compound & symmetry & case & functional & remark & result & lab value \\
\hline
4H-carborundum & - & As on the C site (As_C) (site 2 of 2), dopant: As, 2.78% & r²SCAN & - & computed largest E_g near the Fermi energy 2.363 eV; computed electronic gap between occupied and empty levels 0.000 eV & undoped SiC (4H, P63mc): band gap = 3.26 eV (indirect) \\
F6HfMn & Fm-3m, cubic & neutral F vacancy (V_F), simulation box of 32 atoms & PBEsol & doubtful & computed largest E_g near the Fermi energy 0.907 eV & - \\
Ag2CaF8Ge & Cmmm, orthorhombic & neutral Ge self-interstitial (Ge_i), simulation box of 24 atoms & evGW0@r2SCAN & doubtful & computed largest E_g near the Fermi energy 2.724 eV & - \\
BiNbO4 & P-1 & - & LC-ωPBE & - & computed largest E_g near the Fermi energy 9.225 eV; computed electronic gap between occupied and empty levels 9.225 eV & optical gap = 3.36 eV (at an unstated temperature, by diffuse reflectance, on a polycrystal) \\
beta-tellurium(I) iodide & C2/m, monoclinic & Sb on the Te site (Sb_Te) (5-fold site), 1-in-12 replacement & HSE06+D3(BJ) & - & computed largest E_g near the Fermi energy 0.797 eV; computed electronic gap between occupied and empty levels 0.797 eV; M_tot per cell 1 μB; largest local magnetic moment (spin contribution) 0.394 μB & undoped TeI (β, C2/m): band gap = 0.78 eV (single crystal, thermal gap from conductivity, electrical conductivity vs temperature) \\
tetragonal double perovskite barium holmium tantalate & - & - & DD-RSH-CAM & doubtful & computed largest E_g near the Fermi energy 6.106 eV & - \\
AsCdPSi & I212121, orthorhombic & - & DD-RSH-CAM & - & computed largest E_g near the Fermi energy 1.804 eV; computed electronic gap between occupied and empty levels 1.804 eV & - \\
Ag3F7Ti & R3m, rhombohedral & neutral Ar interstitial (Ar_i), simulation box of 33 atoms & HSE06 & - & computed largest E_g near the Fermi energy 3.223 eV; computed electronic gap between occupied and empty levels 3.223 eV & - \\
tetragonal barium tungsten oxide & - & Fe on the W site (Fe_W), 1-in-4 replacement & DD-RSH-CAM & - & computed largest E_g near the Fermi energy 5.458 eV; computed electronic gap between occupied and empty levels 5.458 eV; M_tot per cell 2 μB; largest local magnetic moment (spin contribution) 3.159 μB & - \\
CoC14N2H18O5 & Pm, monoclinic & P on the O site (P_O) (site 1 of 5), 1-in-5 replacement & DSH & doubtful & computed largest E_g near the Fermi energy 2.929 eV & - \\
double perovskite La2LiO6Sb & - & - & HSE06 & - & computed largest E_g near the Fermi energy 5.989 eV; computed electronic gap between occupied and empty levels 5.989 eV & - \\
Pb3CdSn3Te7 & P1 & - & B3PW91 & - & computed largest E_g near the Fermi energy 1.023 eV; computed electronic gap between occupied and empty levels 1.023 eV & - \\
BaAgBiTe3 & P21/m & Se substituting for Te (6-fold site), 16.7% Se & HSE06 & - & computed largest E_g near the Fermi energy 1.559 eV; computed electronic gap between occupied and empty levels 1.559 eV & - \\
MoNbS6V & - & neutral S vacancy (Vac_S) (next to 1 Mo and 2 Nb) in a sheet, simulation box of 27 atoms & HSE06 & - & computed largest E_g near the Fermi energy 0.686 eV; computed electronic gap between occupied and empty levels 0.292 eV & - \\
O5SiSnZn & Amm2, orthorhombic & neutral Zn antisite on the Sn site (Zn_Sn), simulation box of 48 atoms & HSE06 & - & computed largest E_g near the Fermi energy 1.596 eV; computed electronic gap between occupied and empty levels 0.000 eV; M_tot per cell 2 μB; largest local magnetic moment (spin contribution) 0.531 μB & - \\
ilmenite-type calcium tin oxide & - & Mg on the Ca site (Mg_Ca), 1-in-14 replacement & LMBJ & - & computed largest E_g near the Fermi energy 5.233 eV; computed electronic gap between occupied and empty levels 5.233 eV & undoped CaSnO3 (R-3): band gap = 4.4 eV (powder, optical absorption) \\
InPS2Se2 & P1, triclinic & - & r2SCAN+D3(BJ) & - & computed largest E_g near the Fermi energy 2.276 eV; computed electronic gap between occupied and empty levels 2.276 eV & - \\
Na2PbMnCl6 & R3 & Se substituting for Cl (site 1 of 2), 1 in 24 & DD-PBE0 & - & computed largest E_g near the Fermi energy 2.834 eV; computed electronic gap between occupied and empty levels 1.853 eV; M_tot per cell 19 μB; largest local magnetic moment (spin contribution) 4.586 μB & - \\
As3CsMg2Zn2 & P-4m2, tetragonal & neutral As antisite on the Mg site (As_Mg), simulation box of 32 atoms & HSE06 & doubtful: a hybrid seldom loses a moment, so this one has probably kept a false state from its start & computed largest E_g near the Fermi energy 0.567 eV; computed electronic gap between occupied and empty levels 0.000 eV; M_tot per cell 0.000 μB; largest local magnetic moment (spin contribution) 0.000 μB & - \\
wolframite-type magnesium molybdate & - & Ir on the Mg site (Ir_Mg), 1-in-4 replacement & DSH & doubtful & computed largest E_g near the Fermi energy 1.237 eV & MgMoO4 (C2/m): optical gap = 4.97 eV (the energy at which the edge's Urbach tails converge, from 100 to 500 K, by optical absorption, on a single crystal) \\
Cs3FeBr5 & I4/mcm & Te substituting for Br (next to 1 Fe), 1 in 20 & B3LYP & - & computed largest E_g near the Fermi energy 2.688 eV; computed electronic gap between occupied and empty levels 2.688 eV; M_tot per cell 17 μB; largest local magnetic moment (spin contribution) 3.693 μB & - \\
Al2AsIn2Sb3 & P1, triclinic & - & HSE06 & - & computed largest E_g near the Fermi energy 0.773 eV; computed electronic gap between occupied and empty levels 0.773 eV & - \\
FH2K3 & Immm, orthorhombic & O on the F site (O_F), 1-in-5 replacement & PBEsol+D3(BJ) & - & computed largest E_g near the Fermi energy 3.560 eV; computed electronic gap between occupied and empty levels 0.000 eV & - \\
TaCl4 (tantalum(IV) chloride) & C2/m, monoclinic & Nb on the Ta site (Nb_Ta), 1-in-12 replacement & r2SCAN+D3(BJ) & - & computed largest E_g near the Fermi energy 1.262 eV; computed electronic gap between occupied and empty levels 1.262 eV & - \\